Calculated properties

With r2SCAN, we obtain for LaRhPtGeSi (space group P4/nmm, #129) an atomic volume of 18.4 Å³/atom. With r2SCAN+rVV10, we obtain for β-ZrNCl an atomic volume of 17.3 Å³/atom. In the lab, it shows a volume of 17.29 Å³/atom (diffraction). With r2SCAN+rVV10, we obtain for rhombohedral BiI3 an atomic volume of 42.9 Å³/atom. Experiment gives it a volume of 42.23 Å³/atom (diffraction). Calculations on C6O6N3I3 (space group C2/c, #15) with r2SCAN+D4 yield an atomic volume of 18.9 Å³/atom. In experiments on C6O6N3I3 (C2/c), the volume is 19.36 Å³/atom (293 K, diffraction).